Calculated properties

LAK predicts that Ge2 Nb1 Ti1 (space group Cmmm) (+1.2% shear strain between [010] and [001]) has a theoretical band gap of 0.0 eV.
TPSS gives WO3 (space group P4/nmm) a theoretical band gap of 0.7 eV. Experimentally, WO3 (P21/c) has a band gap of 2.8 eV (approximate).
revPBE predicts that ZrSiGe2 (space group P-4m2) has a density of states within about 0.2 eV of the Fermi level of 0.574 states/eV per atom and a mean Fermi velocity of 3.038 10⁵ m/s.
PBE predicts that Cr1 Li1 Ru2 (space group Fm-3m) (-1% biaxial strain in the (001) plane) has a volume of 12 Å³/atom.
HSE06@PBE gives a freestanding sheet of Hg1 S2 Se1 Ta1 an ionization energy of 6.6 eV.
LDA predicts that a freestanding sheet of Bi1 Sb1 Sn1 Te4 has a hole mass (harmonic mean over directions) of 0.452 m_e.
SevenNet-l3i5 (machine-learned potential) gives Hf1 O8 Ti2 V1 (space group Cmmm) a lowest optical phonon at the zone centre (negative if imaginary) of -86.78 cm⁻¹.
PBE gives Ga2 In1 V3 (space group Pbcm) a lattice constant a of 8.732 Å, a lattice constant b of 8.199 Å and a lattice constant c of 5.240 Å.
r²SCAN predicts that MnZnTe2 (space group P-4m2) has a largest spin moment on one atom of 4.224 μB.
MACE-MPA-0 (machine-learned potential) predicts that As1 Ga2 In3 N4 (space group Imm2) has a formation energy of -0.1 eV/atom.
MACE-MPA-0 (machine-learned potential) predicts that K1 O3 Ta1 (space group Pm-3m) (+2.4% biaxial strain in the (111) plane) (remark: without LO-TO splitting) has a highest zone-center phonon frequency of 466 cm-1. In experiments on unstrained K1 O3 Ta1 (Pm-3m), the highest zone-centre phonon is 546 cm⁻¹ (single crystal, 300 K, hyper-Raman scattering).
HSE06@PBE predicts that As1 I3 (space group R-3) has a theoretical band gap of 2.8 eV. Measurements on it find a band gap of 2.54 eV (single crystal, linear extrapolation to 0 K).
optB88-vdW predicts that Mo1 P1 Zr1 (space group P-62m) (+1.6% biaxial strain in the (0001) plane, other dimensions held) has a theoretical band gap of 0.0 eV.
PBE gives bcc Nb a bulk modulus of 172 GPa. Experimentally, Nb (Im-3m) has a bulk modulus of 163.78 GPa (298 K).
r²SCAN0 predicts that N2 Si1 Zn1 (space group P3m1) has a theoretical smallest direct gap of 2.834 eV.
HSE06@PBE predicts that F4 Hg1 Mg1 (space group Cmmm) (-0.8% biaxial strain in the (100) plane) has a theoretical smallest direct gap of 4.394 eV.
PBE predicts that Al2 As3 Ga1 (space group I-4m2) (+1% biaxial strain in the (001) plane) (remark: doubtful) has a mean electronic relative permittivity of 11.26.
PBEsol predicts that PdCo (space group R-3m) has a density of states within about 0.2 eV of the Fermi level of 1.047 states/eV per atom, a mean Fermi velocity of 3.652 10⁵ m/s, a spin polarisation near the Fermi level of -73.21 % and a largest spin moment on one atom of 1.907 μB. Measurements on PdCo (alloy, Fm-3m) find an ordered moment of 2 μB (for Co, neutron diffuse scattering).
PET-OMat-S (machine-learned potential) predicts that face-centered cubic Al (started as fcc) has a shear modulus (Hill average) of 26.71 GPa, a Young's modulus (Hill average) of 71.72 GPa, an elastic constant C11 of 104.4 GPa, an elastic constant C12 of 61.81 GPa and an elastic constant C44 of 31.09 GPa. Measurements on it find a shear modulus of 26.1 GPa (fcc, polycrystal), a Young's modulus of 70 GPa (fcc), a C11 of 108 GPa (fcc, single crystal, 298 K), a C12 of 61 GPa (single crystal, 300 K) and a C44 of 28 GPa (fcc).
AM05 gives Ge1 Mg2 O6 Sn1 (space group Cc) (+1% biaxial strain in the (100) plane) a mean electron effective mass of 0.36 m_e.
MACE-MPA-0 (machine-learned potential) gives Ga1 Ni2 (space group Cmmm) a formation energy of -0.1 eV/atom.
LDA predicts that a sheet of ZrNBr (+1% biaxial strain in its plane) has a hole mass (harmonic mean over directions) of 1.672 m_e, an energy relative to the unstrained cell of 2.732 meV/atom and a mean in-plane stress, positive in tension of 2.284 N/m.
PBEsol predicts that CuSn (space group P63/mmc) (on the lattice of AuSn) has a density of states within about 0.2 eV of the Fermi level of 0.414 states/eV per atom and a mean Fermi velocity of 10.15 10⁵ m/s.
r²SCAN gives S1 Zr1 (space group P63/mmc) a density of 5.776 g/cm³, a mean distance to the nearest neighbour of 2.642 Å, a lattice constant a of 3.404 Å, a lattice constant c of 7.065 Å and a mean distance from the S site to its 6 nearest neighbours of 2.642 Å.
PBE predicts that Al1 Zn1 (space group R-3m) has a lowest optical phonon at the zone centre (negative if imaginary) of 104.4 cm⁻¹.
PBEsol gives Cl6 K1 Rb1 Ti1 (space group F-43m) (-0.5% uniaxial strain along [001]) a density of 2.720 g/cm³, a mean distance to the nearest neighbour of 2.585 Å, a shortest distance from Ti to its first shell of neighbours of 2.333 Å, a longest distance from Ti to its first shell of neighbours of 2.336 Å and a mean transverse strain of 0.167 %.
PBEsol predicts that Sr2HfZrO6 (space group Pmma) has a volume of 14 Å³/atom.
PBE predicts that Li2TaNbO6 (space group R3) (+3% biaxial strain in the (0001) plane) has an energy relative to the unstrained cell of 18.22 meV/atom and a mean in-plane stress, positive in tension of 8.443 GPa.
PBEsol predicts that Ge1 O5 Sr1 Ti1 (space group P21/c) (-2.4% biaxial strain in the (001) plane) has a theoretical band gap of 3.0 eV.
r²SCAN gives NaMn7O12 (space group Im-3) a largest spin moment on one atom of 3.840 μB.
r²SCAN gives L10 FePt (-1% biaxial strain in the (001) plane) a volume of 14 Å³/atom. As measured, unstrained FePt (P4/mmm) has a volume of 13.80 Å³/atom (diffraction).
HSE06@PBE predicts that As6 Ga5 In1 (space group P31m) has a theoretical smallest direct gap of 0.946 eV.